First-principles data

| formula | space group | system | functional | calculated band-gap energy [eV] | measured |
|---|---|---|---|---|---|
| clinopyroxene manganese metagermanate | - | - | HSE06 | 2.67 | - |
| CsLa2RuTe2 | P-3m1, no. 164 | - | r2SCAN | 0.35 | - |
| ordered Ga0.5Al0.5Sb | I-42d, no. 122 | - | HSE06 | 1.39 | - |
| Cu3Sc2AlO6 | P-3m1, no. 164 | - | HSE06 | 3.43 | - |
| Ge29Se27 | Cm, no. 8 | - | HSE06 | 0.00 | - |
| AgMg2GaSe4 | Pmn21 | - | HSE06 | 2.55 | - |
| MgTa2N4 | P4122, no. 91 | - | HSEsol | 1.94 | - |
| MgSe2 | Pnnm, no. 58 | - | G0W0 with spin-orbit coupling | 2.60 | - |
| FeSi-type ruthenium monosilicide | P213, no. 198 | - | evGW0 | 0.48 | band gap 0.26 eV (electrical transport) |
| AgTa2Se4 | Pmc21, no. 26 | - | r2SCAN | 0.00 | - |
| LiBO2 (lithium metaborate) | I-42d, no. 122 | - | DD-r2SCANH | 11.43 | LiBO2 (P21/c): optical gap 7.56 eV (vacuum-UV transmission cutoff) |
| MgTaCoZn | F-43m, no. 216 | - | HSE06 | 0.88 | - |
| Ba16AgAl6NbSb8S40 | Cm, no. 8 | - | HSEsol | 1.71 | - |
| Mg(BF4)2 | P-3m1 | - | HSE06 | 10.89 | - |
| Zn3W3O8 | R3m, no. 160 | start: r²SCAN | GW (G0W0@r2SCAN) | 1.95 | - |
| Ga15HfSn7IrO40 | P1, no. 1 | - | r2SCANh | 1.70 | - |
| Ti2InB2 | P-6m2, no. 187 | - | r2SCAN | 0.00 | - |
| AuTaN2 | R-3m, no. 166 | - | r2SCAN | 0.43 | - |
| CaSn3F12 | P-1, no. 2 | - | HSE06 | 4.91 | - |
| Cd2Be3Se4S | P1, no. 1 | - | HSE06 | 3.26 | - |
| Cs3SiF7 | P4/mbm, no. 127 | - | HSE06 | 8.06 | - |
| MgBe3Te4 | I-42m, no. 121 | - | r2SCAN+rVV10 | 2.36 | - |
| Cu3PSe2S2 | Pc, no. 7 | - | DD-RSH-CAM with spin-orbit coupling | 1.82 | - |
| K4Ba8SbAs3O4 | P1 | - | HSE06 | 1.85 | - |
| T2-MgAl2C2 | P-3m1, no. 164 | - | HSE06+D3 | 2.52 | - |
| RbNaCaLu4O8 | Cmc21, no. 36 | - | HSE06 | 4.68 | - |
| Cu2ZnSnO4 | P2/c, no. 13 | - | HSE06 | 1.77 | - |
| Ba2Cu2ZnO2Te2 | Cmce, no. 64 | - | HSEsol | 1.94 | - |
| FeSb8(BF4)7F36 | Pm, no. 6 | - | HSE06 | 1.95 | - |
| CsSiAsTe | P-43m | - | HSE06 | 2.44 | - |
| Mg2ZnTe3O12 | P-31m, no. 162 | - | HSE06 | 3.41 | - |
| Ti2TaN3 | P-3m1, no. 164 | - | r2SCAN | 0.00 | - |